* cobalt(II) selenide (space group Cmcm, #63), (001) plane strained biaxially by -2%: RPBE electronic DOS in a window of about ±0.4 eV centered on the Fermi energy 0.948 states/eV per atom
* In3Li5O4 (space group C2/m, #12): GGA-PBEsol electronic DOS in a window of about ±0.4 eV centered on the Fermi energy 0.161 states/eV per atom
* ReSSe (space group P3m1, #156): DFT-LDA electronic DOS in a window of about ±0.4 eV centered on the Fermi energy 0.718 states/eV per atom
* Ti3Cr3Al2C4 (space group P-3m1, #164), using the Ti3Ta3Al2C4 cell parameters: GGA-PBEsol electronic DOS in a window of about ±0.4 eV centered on the Fermi energy 0.702 states/eV per atom, spin polarisation in the vicinity of the Fermi level 34.94 %, largest on-site spin moment 1.149 μB
* Pb4MoWCr2O12 (space group I4/mmm, #139): GGA-PBE (remark: not the ground state; doubtful) electronic DOS in a window of about ±0.4 eV centered on the Fermi energy 0.200 states/eV per atom, spin polarisation in the vicinity of the Fermi level -51.61 %, largest on-site spin moment 2.873 μB
* CoNi3Si8 (space group Pm-3m, #221), (110) plane strained biaxially by +0.8%: GGA-PBEsol (remark: doubtful) electronic DOS in a window of about ±0.4 eV centered on the Fermi energy 0.178 states/eV per atom
* La3Pt3As4 (space group I-43d, #220): r²SCAN electronic DOS in a window of about ±0.4 eV centered on the Fermi energy 0.768 states/eV per atom
* RuCo2Ni2Si10 (space group R-3m): GGA-PBE electronic DOS in a window of about ±0.4 eV centered on the Fermi energy 0.259 states/eV per atom
* W5Te8 (space group P-3m1, #164): GGA-PBEsol electronic DOS in a window of about ±0.4 eV centered on the Fermi energy 0.728 states/eV per atom
* Cu4Mn4PAs3 (space group Amm2, #38), (001) plane strained biaxially by +2%: AM05 (remark: not the ground state) electronic DOS in a window of about ±0.4 eV centered on the Fermi energy 0.656 states/eV per atom, spin polarisation in the vicinity of the Fermi level -15.46 %, largest on-site spin moment 3.269 μB
* HfNb2TiO8 (space group Pm), at 4 GPa: GGA-PBEsol electronic DOS in a window of about ±0.4 eV centered on the Fermi energy 0.445 states/eV per atom
* HfWTi2O8 (space group Pm), -4.5% uniaxial strain along [100]: r²SCAN electronic DOS in a window of about ±0.4 eV centered on the Fermi energy 0.480 states/eV per atom, strain energy per atom 9.880 meV atom⁻¹, uniaxial normal stress (compression negative) -5.916 GPa
* MnMoN2 (space group P-6m2, #187), under an applied pressure of 3 GPa: DFT-LDA electronic DOS in a window of about ±0.4 eV centered on the Fermi energy 0.430 states/eV per atom, largest on-site spin moment 2.386 μB
* CsMn2P2 (space group I4/mmm, #139), spins antiparallel between neighbouring (001) planes: r²SCAN electronic DOS in a window of about ±0.4 eV centered on the Fermi energy 0.513 states/eV per atom, largest on-site spin moment 2.028 μB [measured: CsMn2P2 (I4/mmm): ordered moment 2.94 μB (for Mn, at 3.5 K, by neutron diffraction, on a powder)]
* Ga4Al2N3P3 (space group Cm, #8), (100) plane strained biaxially by -1.5%: GGA-PBE electronic DOS in a window of about ±0.4 eV centered on the Fermi energy 0.026 states/eV per atom
* ZnCuTe2 (space group P4/mmm): GGA-PBEsol electronic DOS in a window of about ±0.4 eV centered on the Fermi energy 0.468 states/eV per atom
* PtNi7Ge7Si (space group Cm), +1.6% biaxial strain in the (001) plane, other dimensions held: GGA-PBEsol electronic DOS in a window of about ±0.4 eV centered on the Fermi energy 0.329 states/eV per atom, strain energy per atom 6.934 meV atom⁻¹, avg. in-plane stress (+ = tension) 4.853 GPa
* TiTaAlC (space group P-3m1, #164), P-3m1 atomic arrangement with 17% mixed pairs: r²SCAN electronic DOS in a window of about ±0.4 eV centered on the Fermi energy 0.323 states/eV per atom
* manganese copper nitride (space group P-4m2, #115): GGA-PBEsol electronic DOS in a window of about ±0.4 eV centered on the Fermi energy 0.826 states/eV per atom, largest on-site spin moment 2.132 μB [measured: Mn3CuN (tetragonal, P4/mmm): ordered moment 1.12 μB (for Mn, Mn III site, approximate)]
* Au2HgSi (space group P-6m2, #187), under an applied pressure of 0.5 GPa: DFT-LDA electronic DOS in a window of about ±0.4 eV centered on the Fermi energy 0.313 states/eV per atom
* NiAuIn2 (space group P2/m, #10), (100) plane strained biaxially by +1.5%: GGA-PBEsol electronic DOS in a window of about ±0.4 eV centered on the Fermi energy 0.387 states/eV per atom, avg. in-plane stress (+ = tension) 2.014 GPa
* VMo4Si10 (space group I4/mmm, #139), uniaxial strain ε = +1.6% along [001]: GGA-PBEsol electronic DOS in a window of about ±0.4 eV centered on the Fermi energy 0.209 states/eV per atom, strain energy per atom 4.520 meV atom⁻¹, uniaxial normal stress (compression negative) 6.918 GPa
* HfZr2NbO8 (space group Amm2): PW91 (remark: doubtful) electronic DOS in a window of about ±0.4 eV centered on the Fermi energy 0.298 states/eV per atom
* LuMnHg2 (space group P4/mmm, #123), (100) plane strained biaxially by +2%: GGA-PBEsol electronic DOS in a window of about ±0.4 eV centered on the Fermi energy 0.691 states/eV per atom, largest on-site spin moment 3.792 μB, strain energy per atom 4.645 meV atom⁻¹, avg. in-plane stress (+ = tension) 1.634 GPa
* Cd3Cu2MgO6 (space group P4mm, #99): rVV10 electronic DOS in a window of about ±0.4 eV centered on the Fermi energy 0.311 states/eV per atom
* Ga2NAs (space group Cm, #8), (001) plane strained biaxially by -0.5%: vdW-DF-cx electronic DOS in a window of about ±0.4 eV centered on the Fermi energy 0.088 states/eV per atom, strain energy per atom 0.495 meV atom⁻¹, avg. in-plane stress (+ = tension) -0.839 GPa
* NbMnP (space group Pnma): GGA-PBE electronic DOS in a window of about ±0.4 eV centered on the Fermi energy 0.812 states/eV per atom, spin polarisation in the vicinity of the Fermi level -40.47 %, largest on-site spin moment 1.154 μB [measured: ordered moment 1.2 μB (orthorhombic Pnma, for Mn, earlier magnetic structure determination)]
* CuIn5O8 (space group F-43m), +1.5% uniaxial strain along [001], other dimensions held: r²SCAN electronic DOS in a window of about ±0.4 eV centered on the Fermi energy 0.208 states/eV per atom, strain energy per atom 1.503 meV atom⁻¹, uniaxial normal stress (compression negative) 2.819 GPa
* CuO (space group P63/mmc), at 1 GPa: DFT-LDA (remark: doubtful: it relaxed to a cell whose proportions differ from the given one's by over 8%) electronic DOS in a window of about ±0.4 eV centered on the Fermi energy 0.946 states/eV per atom
* YMn3Nb3Ge6 (space group P6mm), +1.6% biaxial strain in the (0001) plane: r²SCAN electronic DOS in a window of about ±0.4 eV centered on the Fermi energy 0.553 states/eV per atom, spin polarisation in the vicinity of the Fermi level -8.84 %, largest on-site spin moment 2.994 μB
* skutterudite YOs4P12: GGA-PBEsol (remark: doubtful) electronic DOS in a window of about ±0.4 eV centered on the Fermi energy 0.208 states/eV per atom
* ZrHf3Si4 (space group Cmc21, #36), Cmc21 atomic arrangement with 40% mixed pairs: GGA-PBEsol electronic DOS in a window of about ±0.4 eV centered on the Fermi energy 0.276 states/eV per atom